Calculated properties

Task: estimate the revTPSS result for InAl2PAs2 [I-4m2] (remark: doubtful: it includes the strain energy of another functional's geometry).
Answer: energy of formation -0.37 eV per atom

Q: What does DFT-LDA give for a neutral vacant Mo site (Va_Mo) (next to 3 S and 3 Te) in orthorhombic Mo2S3Te [Pmn21] (periodic cell with 24 atoms)?
A: The calculated gap between filled and empty levels is 0.036 eV.

Q: What does LDA (VWN) give for a 2D form of 1T-SnSSe (layer count 2)?
A: The calculated band gap is 0.68 eV.
Measurements on SnSSe (alloy, P-3m1) find a band gap of 1.59 eV (nanostructure, diffuse reflectance).

Q: What does GGA-PBEsol give for Hf2Zr2TiN5 [C2/m]?
A: The density of states within about 0.4 eV of the Fermi level is 0.359 states/eV per atom.